Computed values

Sc2Ni2Si (scandium nickel silicide) in Immm
functional: DFT-r2SCAN
volume per atom: 15.3 Å3/atom

Rb3AgBr2 (rubidium silver bromide) in I4/mmm
functional: MACE-MPA-0 (machine-learned potential)
remark: without LO-TO splitting
highest-frequency Γ mode without LO–TO splitting: 86 cm^-1

Ba4H4ICl3 in I4mm
functional: SCAN+rVV10
formation energy from the elements: -1.79 eV per atom

TlCdRhBr6 (thallium cadmium rhodium bromide) in P312
functional: PET-MAD-S 1.6 (machine-learned potential)
volume per atom: 33.1 Å3/atom

Lu-Ni-Ga compound LuNiGa in P-6m2
functional: MACE-MPA-0 (machine-learned potential)
volume per atom: 17.9 Å3/atom

Ca2Co2Ge2C in C2/m
functional: DFT-HSE06
DOS near E_F (about ±0.2 eV): 0.405 states/eV per atom

Au-Pt compound AuPt in P-6m2
functional: DFT-r2SCAN
lowest zone-center optical phonon frequency (negative if imaginary): 105.1 cm^-1

La2AgSi3 (lanthanum silver silicide) in P-6m2
functional: MS1
DOS near E_F (about ±0.2 eV): 0.511 states/eV per atom

PtZn2Si (platinum zinc silicide) in P6_3/mmc
functional: DFT-HSE06
remark: without LO-TO splitting
highest-frequency Γ mode without LO–TO splitting: 334 cm^-1

Ba-Mg-Cu compound BaMg2Cu2 in I4/mmm
functional: SG4
volume per atom: 22.9 Å3/atom

Hf4ZnSnO2 (hafnium zinc tin oxide) in P-6m2
functional: DFT-PBEsol
incompressibility: 144 GPa

Sr-Mg-Cu compound SrMg3Cu2 in P6/mmm
functional: DFT-HSE06
calculated VBM–CBM gap: 0.00 eV

Sn2Mg2S3Se in Pmm2
functional: GW (G0W0@r2SCAN)
calculated VBM–CBM gap: 1.05 eV

InGa6P7 (indium gallium phosphide) in Imm2
functional: DFT-r2SCAN
calculated minimum direct band gap: 1.787 eV

ScTe (scandium telluride) in P6_3/mmc, under 1.5 GPa pressure
functional: DFT-HSE06
lowest zone-center optical phonon frequency (negative if imaginary): 78.66 cm^-1

SnGe3Se4 in Pm
functional: N12-SX
calculated minimum direct band gap: 1.446 eV

IrGe (iridium germanide) in R-3m
functional: AM05
DOS near E_F (about ±0.2 eV): 0.476 states/eV per atom
average Fermi velocity: 6.241 10⁵ m/s

CrB4 in Immm, +0.8% biaxial strain in the (001) plane
functional: vdW-DF3-opt1
volume per atom: 7.5 Å3/atom
experimental value: unstrained CrB4 (Immm): volume = 7.48 Å³/atom (293 K, diffraction)

Mg-Sc-Al compound Mg2ScAl in P4/mmm
functional: DFT-PBEsol
DOS near E_F (about ±0.2 eV): 0.558 states/eV per atom
average Fermi velocity: 5.321 10⁵ m/s

AgIn5S4Se4 in P-42m
functional: PET-OMat-S (machine-learned potential)
formation energy from the elements: -0.51 eV per atom

Mg2V2O7 in C2/m, -1.5% biaxial strain in the (100) plane
functional: DFT-r2SCAN
volume per atom: 11.9 Å3/atom
experimental value: unstrained Mg2V2O7 (P-1): volume = 12.13 Å³/atom (diffraction)

CaSrNF in R3m
functional: DFT (LDA)
formation energy from the elements: -2.12 eV per atom

CsVTe3 in C2221
functional: DFT-HSE06
lowest zone-center optical phonon frequency (negative if imaginary): 25.85 cm^-1

BaPtCdSn2 in Imm2
functional: DFT-PBEsol
volume per atom: 26.0 Å3/atom

NaAcSbH in P-6m2, -1% [0001] uniaxial strain
functional: DFT-r2SCAN
remark: without LO-TO splitting
highest-frequency Γ mode without LO–TO splitting: 875 cm^-1

KCuCl2 in I-42d, -0.75% biaxial strain in the (001) plane
functional: HSE06+BSE
E_b (lowest direct exciton): 0.693 eV
photon energy of the first optically allowed exciton resonance: 2.393 eV

B3PAsSb in P3m1, under 2 GPa pressure
functional: DFT-r2SCAN
remark: without LO-TO splitting
highest-frequency Γ mode without LO–TO splitting: 794 cm^-1

Al3InP4 (aluminum indium phosphide) in Cm
functional: DFT (LDA)
remark: doubtful: it includes the strain energy of another functional's geometry
ΔE_mix vs. P63mc InP and P63mc AlP: 12.98 meV per atom

Cd3HgSe4 (cadmium mercury selenide) in R3m
functional: DFT-r2SCAN
remark: without LO-TO splitting
highest-frequency Γ mode without LO–TO splitting: 193 cm^-1

Mg6SO3Se2 in P1, under biaxial strain of +3% in the (100) plane
functional: SevenNet-0 (machine-learned potential)
volume per atom: 18.7 Å3/atom

BaSrAg4Ge2Si2 in Amm2
functional: SevenNet-l3i5 (machine-learned potential)
lowest zone-center optical phonon frequency (negative if imaginary): 39.31 cm^-1

WV3N4 in Cmm2
functional: PET-OMat-S (machine-learned potential)
lowest zone-center optical phonon frequency (negative if imaginary): 230.0 cm^-1